We ran LDA on Li3ClI2 in Imm2 and found that its computed minimum direct band gap is 3.921 eV.
When SrSnS3 in R-3c, No. 167 (on the lattice of BaSnS3) is calculated with r2SCANh+SOC, the computed minimum direct band gap is 0.992 eV.
We ran CAM-B3LYP+SOC on Pb2HgSe2Te in P-3m1, No. 164 and found that its computed minimum direct band gap is 2.669 eV.
When Ti3GeO8 in Pmmm, No. 47 (on the lattice of Sn3GeO8) is calculated with GW (G0W0 from r2SCAN), the computed minimum direct band gap is 2.192 eV.
We ran HSE06+D3(BJ) on SbGaTe3 in P2_1/m, No. 11 and found that its computed minimum direct band gap is 0.745 eV, its m_h* (harmonic average over directions) is 0.158 m_0, its Hill-averaged shear modulus G_H is 16.89 GPa, its isotropic Young's modulus in the Voigt–Reuss–Hill (VRH) scheme is 44.27 GPa and its ν_H is 0.311.
When Sr3CaBr8 in I4/mmm, No. 139 (+3% uniaxial strain along [001]) is calculated with B1WC, the computed minimum direct band gap is 5.054 eV.
When Pb3SnO6 in R-3, No. 148 (at 1.5 GPa) is calculated with PBEsol, the computed minimum direct band gap is 1.483 eV.
We ran MN12-SX on SrN6 in Fddd (at 5 GPa) and found that its computed minimum direct band gap is 5.107 eV.
We ran HISS on GeSi2 in P3m1 and found that its computed minimum direct band gap is 1.936 eV.
When Mg6CdO7 in Immm is calculated with HSE12, the computed minimum direct band gap is 5.221 eV.
Experimentally, Cd0.25Zn0.75S (alloy, P63mc) has a band gap of 3.2 eV (film, optical absorption). We ran HSE06 on CdZn3S4 in Amm2, No. 38 (on the lattice of MgZn3S4) and found that its computed minimum direct band gap is 2.970 eV.
We ran HSE06 on Rb2H2Te in C2/c, No. 15 (+1.6% biaxial strain in the (100) plane) and found that its computed minimum direct band gap is 3.933 eV.
When MgZnS2 in Pna2_1, No. 33 (+1% biaxial strain in the (001) plane) is calculated with AM05, the computed minimum direct band gap is 2.757 eV.
We ran HSE06 on ZnAlSbTe in R3m (-2% uniaxial strain along [1-100]) and found that its computed minimum direct band gap is 1.953 eV.
We ran rMGGAC on KRbMg2As2 in P4mm and found that its computed minimum direct band gap is 2.467 eV.
We ran HSE12s on Cu2CdGeSSe3 in Cm, No. 8 (at 4 GPa) and found that its computed minimum direct band gap is 1.406 eV.
We ran PBEsol on MgZnSe2 in R-3m, No. 166 (+2% biaxial strain in the (0001) plane, other dimensions held) and found that its computed minimum direct band gap is 0.524 eV.
We ran r2SCAN+SOC on NaAcPH in P4/nmm, No. 129 and found that its computed minimum direct band gap is 1.426 eV.
We ran vdW-DF2 on AgSbO2 in C2/c, No. 15 (on the lattice of NaSbO2) and found that its computed minimum direct band gap is 1.112 eV.
We ran MS2 on VCoSi in F-43m, No. 216 (+1.6% biaxial strain in the (001) plane) and found that its computed minimum direct band gap is 1.300 eV.
When MgZnSSe in Pmm2, No. 25 (+1% biaxial strain in the (001) plane) is calculated with HSE06, the computed minimum direct band gap is 3.136 eV, the ΔE vs. the undeformed cell is 0.869 meV per atom and the average in-plane normal stress (+ tensile, − compressive) is 0.661 GPa.
We ran rVV10 on In2Sb2S3Se3 in R3m, No. 160 (+2% biaxial strain in the (0001) plane, other dimensions held) and found that its computed minimum direct band gap is 0.956 eV.
We ran evGW0@r2SCAN on SrInS2Cl in C2/m, No. 12 and found that its computed minimum direct band gap is 3.618 eV.
When antifluorite Rb2O in Fm-3m, No. 225 is calculated with GLLB-SC, the computed minimum direct band gap is 5.581 eV.